Computed values

Calculations on RhCuTi2 (space group P4/mmm) with DFT (PBEsol) yield a mass density of 7.675 g cm⁻³, an avg. NN distance rNN of 2.635 Å, a cell length a of 2.995 Å, a cell parameter along the c axis of 6.322 Å and an average Ti-site bond length (8 nearest neighbors) of 2.643 Å.
Calculations on A15 V3Sn with DFT (PBEsol) yield a mass density of 7.664 g cm⁻³, an avg. NN distance rNN of 2.522 Å, a cell length a of 4.900 Å and an average Sn-site bond length (12 nearest neighbors) of 2.739 Å. As measured, V3Sn (Pm-3n) has a = 4.94 Å (powder).